Relaxed structures from a DFT study of interstitial B in AlAs (F-43m)

They can include metastable forms and reference structures, such as a clean host or a free molecule. Learned potentials proposed many of the starting structures, and made any amorphous part.

A periodic cell (Al27As27B, charge -3), relaxed in r2SCAN:
55
Lattice="-8.5181 0 8.5181 0 8.5181 8.5181 -8.5181 8.5181 0" pbc="T T T"
Al -0.461 0.345 0.462
Al -3.134 0.151 3.135
As -7.049 7.069 4.118
As -4.216 4.21 4.219
As -9.921 9.968 4.267
Al -5.6 5.693 5.604
Al -8.463 8.47 5.575
Al -11.353 11.301 5.71
As -7.034 4.271 7.03
As -9.894 7.072 7.017
As -7.002 9.862 7.002
As -9.838 12.668 6.983
As -4.118 7.068 7.058
As -12.83 9.85 7.054
As -8.327 15.296 8.333
Al -8.434 11.278 8.438
Al -10.867 14.383 8.409
Al -8.46 5.673 8.457
Al -11.351 8.472 8.464
Al -5.579 8.47 8.467
Al -14.104 11.394 8.483
As -12.779 6.994 9.816
As -6.965 12.658 9.834
As -12.584 12.84 9.786
As -9.889 4.251 9.889
As -7.023 7.07 9.895
As -9.869 9.861 9.869
As -15.554 10.006 9.92
As -4.265 9.966 9.92
As -10.341 15.79 10.359
Al -8.388 14.38 10.859
Al -14.132 8.479 11.244
Al -11.32 5.674 11.321
Al -16.988 11.354 11.331
Al -11.261 11.367 11.261
Al -14.065 14.14 11.276
Al -8.464 8.473 11.355
Al -5.702 11.298 11.357
As -9.788 12.844 12.579
As -12.658 9.883 12.661
As -15.5 12.696 12.658
As -9.816 6.992 12.782
As -7.048 9.847 12.834
As -12.926 15.591 12.922
Al -11.244 8.478 14.137
Al -14.086 11.286 14.086
Al -8.484 11.392 14.099
Al -11.277 14.143 14.059
Al -16.713 14.152 14.22
Al -14.463 16.742 14.473
B -15.424 15.227 15.424
As -12.655 12.696 15.496
As -9.921 10.008 15.556
Al -14.213 14.155 16.707
Al -11.332 11.356 16.988

A periodic cell (Al27As27B, charge -2, atomic moments summing to 0.5 μB), relaxed in r2SCAN with forces of up to 0.15 eV/Å left:
55
Lattice="-8.5181 0 8.5181 0 8.5181 8.5181 -8.5181 8.5181 0" pbc="T T T"
Al -0.256 0.235 0.277
Al -2.995 0.077 2.988
As -4.222 4.209 4.223
As -7.05 7.079 4.169
As -9.91 9.945 4.234
Al -5.615 5.674 5.617
Al -8.472 8.489 5.605
Al -11.346 11.288 5.683
As -7.048 4.264 7.047
As -9.903 7.081 7.035
As -12.811 9.853 7.039
As -7.031 9.895 7.025
As -9.864 12.702 6.98
As -4.169 7.075 7.056
As -8.188 15.112 8.232
Al -11.107 14.246 8.432
Al -8.473 5.679 8.469
Al -11.335 8.503 8.471
Al -5.61 8.491 8.469
Al -8.454 11.322 8.459
Al -14.126 11.361 8.463
As -12.661 12.79 9.825
As -9.9 4.261 9.896
As -12.756 7.06 9.864
As -7.039 7.082 9.898
As -9.876 9.898 9.883
As -4.241 9.949 9.906
As -15.56 10.009 9.933
As -6.971 12.686 9.878
As -10.182 15.696 10.18
Al -8.421 14.251 11.104
Al -11.333 5.667 11.331
Al -14.148 8.498 11.282
Al -8.47 8.496 11.347
Al -16.998 11.376 11.341
Al -11.286 11.354 11.288
Al -14.112 14.142 11.285
Al -5.68 11.278 11.362
As -12.697 9.91 12.705
As -15.543 12.742 12.704
As -9.824 12.791 12.66
As -9.867 7.05 12.761
As -7.038 9.844 12.828
As -12.81 15.571 12.801
Al -14.124 11.326 14.119
Al -8.467 11.357 14.132
Al -11.289 14.145 14.102
Al -11.279 8.495 14.156
Al -16.802 14.269 14.195
Al -14.295 16.758 14.317
B -15.305 15.282 15.281
As -12.721 12.76 15.537
As -9.932 10.004 15.576
Al -14.207 14.288 16.819
Al -11.354 11.386 16.993

A periodic cell (Al27As27B, charge -2, atomic moments summing to 0.5 μB), relaxed in r2SCAN with forces of up to 0.11 eV/Å left:
55
Lattice="-8.5181 0 8.5181 0 8.5181 8.5181 -8.5181 8.5181 0" pbc="T T T"
As -7.378 5.946 1.683
Al -5.827 8.132 2.689
Al -8.507 11.266 2.827
Al -3.005 0.122 2.884
Al -9.015 6.009 3.337
As -4.325 4.272 4.196
As -9.986 9.97 4.302
As -7.2 7.192 4.536
Al -2.805 8.441 5.649
Al -2.86 2.932 5.692
Al -5.712 5.632 5.701
Al -8.571 8.639 5.84
As -7.098 4.168 7.112
As -9.937 7.059 7.103
As -4.263 7.052 7.095
As -12.751 9.924 7.07
As -7.073 9.997 7.15
As -9.882 12.79 7.155
Al -5.526 13.851 8.365
Al -8.509 5.619 8.513
Al -11.299 8.521 8.518
Al -5.666 8.503 8.502
Al -14.209 11.245 8.53
Al -11.386 14.149 8.545
Al -8.232 11.568 8.651
Al -8.353 16.632 8.672
B -6.76 12.704 9.578
As -12.7 6.985 9.782
As -9.917 4.169 9.913
As -7.083 7.059 9.919
As -15.62 9.814 9.941
As -9.839 9.989 9.877
As -4.318 10.001 9.907
As -12.791 12.685 9.936
As -10.219 15.706 10.034
Al -5.828 11.573 11.062
Al -11.345 5.639 11.309
Al -8.497 8.52 11.334
Al -11.392 11.204 11.33
Al -14.195 14.136 11.344
As -12.832 9.691 12.648
As -9.887 7.037 12.729
As -7.042 9.99 12.677
As -9.978 12.577 12.819
As -15.591 12.685 12.754
As -12.784 15.576 12.769
Al -5.677 8.522 14.132
Al -14.132 11.203 14.102
Al -11.304 14.144 14.14
Al -8.492 11.201 14.236
Al -16.984 14.153 14.182
As -12.596 12.584 15.439
As -15.452 15.499 15.527
As -9.801 9.682 15.682
Al -11.259 11.199 16.973

A periodic cell (Al27As27B, charge +1), relaxed in r2SCAN with forces of up to 0.20 eV/Å left:
55
Lattice="-8.5181 0 8.5181 0 8.5181 8.5181 -8.5181 8.5181 0" pbc="T T T"
B -6.722 7.363 1.037
Al -8.194 6.041 2.472
Al -0.087 2.847 2.872
Al -2.92 5.663 2.866
Al -5.712 8.583 2.976
As -4.337 4.266 4.26
As -7.107 7.157 4.343
As -10 9.937 4.265
Al -5.691 0.037 5.668
Al -2.877 2.873 5.66
Al -5.72 5.683 5.714
Al -0.083 5.661 5.694
Al -8.58 8.543 5.708
Al -2.88 8.542 5.688
Al -5.712 11.351 5.652
As -7.157 4.273 7.105
As -9.996 7.111 7.103
As -4.3 7.124 7.092
As -12.817 9.985 7.071
As -7.13 9.95 7.082
As -9.994 12.786 7.117
Al -5.653 13.979 8.421
Al -5.708 2.868 8.496
Al -8.564 5.703 8.516
Al -2.925 5.679 8.51
Al -5.729 8.524 8.512
Al -0.14 8.541 8.529
Al -11.414 8.565 8.467
Al -8.579 11.321 8.489
Al -2.859 11.338 8.504
As -12.943 7.138 9.85
As -9.999 4.278 9.928
As -7.148 7.115 9.932
As -15.63 9.914 9.924
As -9.998 9.938 9.931
As -4.298 9.945 9.918
As -7.092 12.687 9.872
As -12.835 12.788 9.944
As -10.07 15.659 9.905
Al -5.733 5.7 11.346
Al -8.561 8.531 11.341
Al -2.921 8.535 11.366
Al -5.71 11.32 11.36
Al -11.31 11.464 11.36
As -9.816 12.949 12.61
As -9.994 7.124 12.774
As -7.152 9.939 12.779
As -12.737 10.015 12.761
As -15.659 12.793 12.782
As -12.836 15.624 12.777
Al -8.576 11.453 14.109
Al -11.3 14.205 14.085
As -12.701 12.741 15.498
As -9.944 9.99 15.562
As -15.581 15.635 15.698

A periodic cell (Al27As27B, atomic moments summing to 0.5 μB), relaxed in r2SCAN with forces of up to 0.36 eV/Å left:
55
Lattice="-8.5181 0 8.5181 0 8.5181 8.5181 -8.5181 8.5181 0" pbc="T T T"
Al -5.622 5.576 0.12
Al -0.136 0.129 0.2
Al -5.638 2.812 2.84
Al -8.483 5.642 2.85
Al -11.306 8.518 2.824
Al -5.653 8.492 2.846
As -4.22 4.232 4.253
As -7.063 7.07 4.258
As -9.899 9.927 4.255
Al -8.481 2.83 5.678
Al -11.319 5.667 5.651
Al -5.634 5.653 5.671
Al -8.482 8.495 5.666
Al -2.816 8.485 5.686
Al -11.338 11.308 5.684
Al -5.651 11.316 5.664
As -12.795 9.881 7.045
As -9.901 12.733 7.037
As -7.069 4.252 7.089
As -9.904 7.074 7.079
As -4.223 7.067 7.105
As -7.057 9.904 7.091
As -7.575 15.253 7.726
Al -11.358 2.857 8.5
Al -8.49 5.661 8.516
Al -11.347 8.493 8.468
Al -5.641 8.488 8.522
Al -14.166 11.33 8.478
Al -8.493 11.327 8.492
Al -11.291 14.157 8.492
As -9.917 4.248 9.93
As -12.745 7.098 9.933
As -7.066 7.073 9.939
As -9.928 9.908 9.897
As -4.223 9.931 9.922
As -12.735 12.741 9.895
As -15.562 9.957 9.96
As -7.074 12.689 9.983
As -9.956 15.585 9.997
Al -8.498 8.501 11.333
Al -11.33 11.323 11.333
Al -14.153 14.157 11.333
Al -11.336 5.656 11.353
Al -17.014 11.345 11.355
As -7.105 9.97 12.722
As -15.562 12.719 12.744
As -12.653 15.569 12.66
As -9.933 7.101 12.755
As -12.737 9.91 12.775
As -9.915 12.739 12.769
Al -5.529 8.539 13.921
Al -8.471 5.646 14.094
B -15.375 15.647 14.5
As -9.931 9.948 15.609
As -12.781 12.795 15.581

A periodic cell (Al64As64B, charge -2, atomic moments summing to 0.5 μB), relaxed in r2SCAN:
129
Lattice="-11.3574 0 11.3574 0 11.3574 11.3574 -11.3574 11.3574 0" pbc="T T T"
Al -2.886 2.882 0.022
Al -0.271 0.238 0.287
Al -5.731 8.521 2.829
Al -8.547 11.345 2.815
Al -5.715 2.859 2.859
Al -0.025 2.885 2.883
Al -2.867 5.702 2.864
Al -2.999 0.061 2.996
As -9.963 9.932 4.23
As -4.282 4.27 4.278
As -7.123 7.075 4.258
As -12.809 12.81 4.298
Al -2.864 2.859 5.713
Al -5.7 5.684 5.7
Al -8.538 8.517 5.658
Al -2.828 8.519 5.733
Al -11.37 11.349 5.665
Al -5.681 11.351 5.683
Al -8.515 14.183 5.675
Al -11.355 17.021 5.694
As -7.115 4.246 7.111
As -9.952 7.095 7.091
As -4.261 7.077 7.123
As -12.791 9.934 7.093
As -7.104 9.92 7.099
As -15.643 12.786 7.114
As -9.943 12.763 7.095
As -12.788 15.607 7.104
Al -11.342 2.829 8.526
Al -8.524 5.681 8.52
Al -11.372 8.51 8.516
Al -5.666 8.516 8.535
Al -14.22 11.349 8.517
Al -8.519 11.346 8.519
Al -2.814 11.338 8.546
Al -11.359 14.193 8.517
Al -5.675 14.183 8.514
Al -17.089 14.166 8.554
Al -14.199 16.996 8.551
As -9.945 4.273 9.946
As -12.796 7.092 9.942
As -15.638 9.926 9.93
As -9.946 9.927 9.943
As -18.523 12.722 9.916
As -12.786 12.766 9.934
As -7.095 12.764 9.942
As -15.645 15.583 9.943
As -9.933 15.599 9.928
As -12.741 18.431 9.864
As -7.096 7.093 9.951
As -4.24 9.93 9.96
As -10.93 20.848 10.983
Al -8.518 2.836 11.342
Al -17.071 11.354 11.347
Al -11.344 17.046 11.347
Al -14.081 19.898 11.337
Al -11.371 5.679 11.37
Al -14.222 8.515 11.361
Al -8.52 8.51 11.37
Al -5.672 11.347 11.371
Al -11.366 11.352 11.365
Al -14.203 14.188 11.366
Al -8.521 14.192 11.356
Al -17.02 17.029 11.373
Al -5.702 17.031 11.351
As -18.496 9.937 12.746
As -9.852 18.412 12.747
As -15.575 18.462 12.748
As -12.807 4.285 12.802
As -15.647 7.099 12.784
As -9.942 7.089 12.795
As -12.785 9.924 12.783
As -7.098 9.931 12.793
As -15.62 12.75 12.773
As -9.936 12.766 12.784
As -4.302 12.809 12.804
As -21.302 12.873 12.839
As -18.451 15.601 12.772
As -12.764 15.606 12.765
As -7.107 15.608 12.782
As -13.009 21.37 12.998
Al -11.326 19.906 14.053
Al -11.362 8.513 14.22
Al -14.211 11.335 14.215
Al -8.521 11.347 14.22
Al -17.034 14.176 14.194
Al -11.368 14.185 14.205
Al -19.871 17.009 14.201
Al -14.18 17.032 14.188
Al -8.552 16.98 14.209
Al -17.016 19.849 14.183
As -12.786 7.097 15.643
As -15.632 9.905 15.634
As -9.931 9.921 15.639
As -12.768 12.744 15.628
As -18.466 12.757 15.606
As -7.114 12.784 15.639
As -21.301 15.619 15.637
As -15.601 15.597 15.603
As -18.44 18.43 15.597
As -12.74 18.476 15.567
As -9.949 15.572 15.657
As -15.688 21.271 15.688
Al -14.191 14.175 17.036
Al -17.021 17.011 17.024
Al -11.379 17.032 17.018
Al -19.856 19.834 17.043
Al -14.18 19.85 17.014
Al -11.344 11.344 17.082
Al -8.555 14.151 17.096
Al -17.063 22.71 17.063
As -18.445 15.596 18.445
As -21.286 18.405 18.426
As -15.594 18.431 18.441
As -18.417 21.263 18.416
As -12.742 9.924 18.506
As -9.914 12.709 18.54
As -15.603 12.757 18.468
As -12.769 15.597 18.456
Al -19.866 17.021 19.86
Al -14.199 17.009 19.872
Al -17.04 19.839 19.853
Al -22.514 19.979 19.912
Al -19.903 22.465 19.925
B -20.877 20.948 20.862
As -12.836 12.86 21.309
As -15.642 15.623 21.301
As -18.439 18.422 21.28
Al -19.91 19.994 22.538

A periodic cell (Al27As27B, charge -2, atomic moments summing to 0.5 μB), relaxed in r2SCAN with forces of up to 0.12 eV/Å left:
55
Lattice="-8.5181 0 8.5181 0 8.5181 8.5181 -8.5181 8.5181 0" pbc="T T T"
Al -5.528 8.193 2.702
Al -5.653 2.856 2.837
Al -11.374 8.496 2.881
Al -8.226 5.915 2.984
Al -8.344 10.985 3.003
B -6.76 7.05 3.917
As -4.309 4.355 4.242
As -10.208 10.058 4.368
As -7.377 8.818 4.523
Al -5.825 5.922 5.401
Al -5.803 11.023 5.554
Al -8.491 2.87 5.669
Al -2.996 2.992 5.736
Al -8.497 14.134 5.681
Al -9 8.884 6.193
As -7.037 4.338 7.013
As -4.314 7.138 7.047
As -12.773 9.929 7.105
As -9.967 6.932 7.154
As -9.978 12.836 7.157
As -7.18 10.063 7.385
Al -5.673 2.868 8.467
Al -2.852 5.797 8.544
Al -16.976 8.499 8.512
Al -11.293 8.499 8.475
Al -8.479 5.558 8.572
Al -5.698 8.497 8.554
Al -8.553 11.508 8.69
As -12.584 6.938 9.776
As -15.449 9.845 9.859
As -4.249 9.919 9.949
As -12.742 12.787 9.921
As -9.788 4.037 10.014
As -7.087 7.042 9.97
As -9.923 9.93 9.954
As -7.059 12.866 10.005
As -9.874 15.655 10.007
Al -11.248 5.552 11.309
Al -8.499 8.492 11.368
Al -11.295 11.382 11.371
Al -14.196 14.114 11.381
As -12.7 9.849 12.64
As -9.832 12.851 12.725
As -9.905 7.04 12.767
As -7.074 9.932 12.772
As -15.607 12.684 12.792
As -12.782 15.556 12.79
Al -11.335 8.507 14.161
Al -11.377 14.077 14.179
Al -14.183 17.011 14.195
As -12.816 12.571 15.505
As -9.881 9.905 15.584
As -15.577 15.556 15.602
Al -11.312 11.311 17.023
Al -14.123 14.077 16.959

A periodic cell (Al27As27B, charge -2, net moment 1 μB), relaxed in HSE06 with forces of up to 0.13 eV/Å left:
55
Lattice="-8.5181 0 8.5181 0 8.5181 8.5181 -8.5181 8.5181 0" pbc="T T T"
Al -0.252 0.238 0.277
Al -2.994 0.078 2.987
As -4.219 4.199 4.222
As -7.061 7.076 4.174
As -9.907 9.949 4.237
Al -5.611 5.673 5.611
Al -8.473 8.491 5.614
Al -11.346 11.286 5.694
As -7.044 4.264 7.04
As -9.906 7.077 7.035
As -12.816 9.85 7.04
As -7.032 9.905 7.031
As -9.857 12.713 6.975
As -4.175 7.074 7.061
As -8.176 15.113 8.222
Al -11.113 14.242 8.431
Al -8.471 5.675 8.47
Al -11.334 8.506 8.469
Al -5.618 8.488 8.473
Al -8.457 11.332 8.462
Al -14.124 11.364 8.465
As -12.657 12.791 9.823
As -9.913 4.275 9.906
As -12.758 7.068 9.861
As -7.041 7.076 9.908
As -9.877 9.902 9.882
As -15.549 10.004 9.935
As -4.244 9.953 9.902
As -6.962 12.692 9.868
As -10.176 15.692 10.173
Al -8.419 14.244 11.105
Al -8.482 2.853 11.328
Al -11.343 5.68 11.341
Al -14.149 8.492 11.292
Al -8.469 8.502 11.346
Al -11.285 11.358 11.29
Al -14.111 14.13 11.287
Al -5.689 11.274 11.365
As -12.697 9.913 12.706
As -15.554 12.735 12.698
As -9.823 12.796 12.657
As -9.86 7.055 12.762
As -7.038 9.839 12.836
As -12.808 15.566 12.799
Al -14.126 11.33 14.116
Al -8.47 11.358 14.128
Al -11.291 14.136 14.104
Al -11.285 8.489 14.154
Al -16.8 14.271 14.192
Al -14.288 16.756 14.312
B -15.294 15.275 15.269
As -12.724 12.756 15.545
As -9.934 9.998 15.569
Al -14.204 14.295 16.821
Al -11.345 11.384 16.994

A periodic cell (Al27As27B, charge -3), relaxed in HSE06:
55
Lattice="-8.5181 0 8.5181 0 8.5181 8.5181 -8.5181 8.5181 0" pbc="T T T"
Al -0.461 0.341 0.461
Al -3.145 0.147 3.148
As -7.056 7.069 4.123
As -4.214 4.204 4.218
As -9.92 9.967 4.263
Al -5.599 5.692 5.6
Al -8.469 8.467 5.584
Al -11.355 11.293 5.714
As -7.027 4.261 7.026
As -9.91 7.064 7.02
As -7.002 9.869 7.002
As -9.838 12.675 6.981
As -4.123 7.064 7.062
As -12.839 9.847 7.053
As -8.318 15.296 8.324
Al -8.438 11.284 8.442
Al -10.86 14.396 8.401
Al -8.456 5.671 8.454
Al -11.35 8.482 8.469
Al -5.584 8.468 8.47
Al -14.094 11.397 8.496
As -12.782 6.991 9.804
As -6.966 12.665 9.837
As -12.568 12.86 9.771
As -9.898 4.267 9.897
As -7.021 7.063 9.907
As -9.873 9.875 9.88
As -15.552 9.997 9.919
As -4.262 9.965 9.921
As -10.347 15.791 10.361
Al -8.383 14.395 10.852
Al -14.128 8.47 11.247
Al -11.33 5.691 11.33
Al -16.991 11.353 11.322
Al -11.27 11.384 11.266
Al -14.054 14.126 11.276
Al -8.466 8.478 11.358
Al -5.707 11.292 11.36
As -9.773 12.857 12.557
As -12.655 9.879 12.66
As -15.506 12.693 12.651
As -9.806 6.987 12.788
As -7.051 9.849 12.842
As -12.931 15.579 12.931
Al -11.272 14.126 14.045
Al -11.245 8.47 14.136
Al -14.081 11.29 14.082
Al -8.497 11.398 14.091
Al -16.705 14.146 14.219
Al -14.466 16.74 14.471
B -15.418 15.22 15.418
As -12.648 12.696 15.5
As -9.92 10.003 15.555
Al -14.214 14.148 16.703
Al -11.326 11.356 16.991

A periodic cell (Al27As27B, charge -2, net moment 1 μB), relaxed in DD-RSH-CAM with forces of up to 0.11 eV/Å left:
55
Lattice="-8.5181 0 8.5181 0 8.5181 8.5181 -8.5181 8.5181 0" pbc="T T T"
Al -0.252 0.239 0.275
Al -2.994 0.077 2.987
As -4.219 4.199 4.222
As -7.061 7.076 4.175
As -9.907 9.949 4.236
Al -5.611 5.673 5.611
Al -8.473 8.491 5.614
Al -11.346 11.285 5.694
As -7.043 4.264 7.04
As -9.906 7.077 7.035
As -12.817 9.85 7.04
As -7.032 9.906 7.031
As -9.856 12.714 6.975
As -4.176 7.074 7.062
As -8.178 15.11 8.223
Al -11.115 14.241 8.43
Al -8.471 5.675 8.47
Al -11.334 8.506 8.469
Al -5.618 8.488 8.473
Al -8.457 11.331 8.462
Al -14.124 11.365 8.464
As -12.656 12.792 9.822
As -9.913 4.276 9.906
As -12.758 7.068 9.861
As -7.041 7.077 9.908
As -9.877 9.902 9.882
As -15.548 10.004 9.935
As -4.244 9.953 9.902
As -6.962 12.693 9.867
As -10.173 15.69 10.171
Al -8.418 14.243 11.106
Al -8.482 2.854 11.328
Al -11.343 5.68 11.342
Al -14.149 8.492 11.293
Al -8.469 8.502 11.345
Al -11.285 11.358 11.29
Al -14.111 14.13 11.286
Al -5.689 11.273 11.365
As -12.696 9.913 12.706
As -15.554 12.738 12.699
As -9.822 12.797 12.656
As -9.859 7.055 12.762
As -7.038 9.838 12.837
As -12.809 15.566 12.8
Al -14.126 11.33 14.117
Al -8.47 11.359 14.128
Al -11.29 14.136 14.104
Al -11.285 8.488 14.154
Al -16.803 14.271 14.192
Al -14.289 16.757 14.314
B -15.295 15.274 15.271
As -12.725 12.757 15.545
As -9.934 9.999 15.567
Al -14.204 14.293 16.823
Al -11.345 11.384 16.993

A periodic cell (Al27As27B, charge -3), relaxed in DD-RSH-CAM:
55
Lattice="-8.5181 0 8.5181 0 8.5181 8.5181 -8.5181 8.5181 0" pbc="T T T"
Al -0.462 0.344 0.462
Al -3.147 0.146 3.149
As -7.057 7.067 4.123
As -4.214 4.203 4.218
As -9.919 9.966 4.262
Al -5.599 5.692 5.6
Al -8.469 8.467 5.584
Al -11.355 11.293 5.713
As -7.027 4.261 7.026
As -9.91 7.064 7.02
As -7.003 9.869 7.002
As -9.838 12.677 6.98
As -4.123 7.063 7.063
As -12.839 9.847 7.053
As -8.319 15.294 8.325
Al -8.439 11.283 8.442
Al -10.861 14.394 8.401
Al -8.456 5.671 8.454
Al -11.35 8.482 8.469
Al -5.584 8.467 8.47
Al -14.094 11.398 8.495
As -12.783 6.99 9.803
As -6.966 12.666 9.836
As -12.566 12.862 9.77
As -9.898 4.268 9.897
As -7.022 7.063 9.908
As -9.874 9.875 9.88
As -15.55 9.996 9.918
As -4.261 9.964 9.92
As -10.346 15.789 10.361
Al -8.382 14.393 10.853
Al -14.128 8.469 11.247
Al -11.33 5.69 11.33
Al -16.99 11.353 11.321
Al -11.27 11.385 11.266
Al -14.053 14.126 11.275
Al -8.466 8.478 11.358
Al -5.706 11.291 11.36
As -9.771 12.858 12.555
As -12.654 9.879 12.66
As -15.506 12.695 12.652
As -9.805 6.987 12.789
As -7.05 9.848 12.842
As -12.934 15.579 12.933
Al -11.271 14.125 14.045
Al -11.246 8.469 14.136
Al -14.081 11.29 14.082
Al -8.496 11.399 14.091
Al -16.707 14.146 14.219
Al -14.467 16.743 14.472
B -15.418 15.222 15.418
As -12.649 12.697 15.501
As -9.919 10.003 15.553
Al -14.214 14.149 16.705
Al -11.325 11.355 16.991
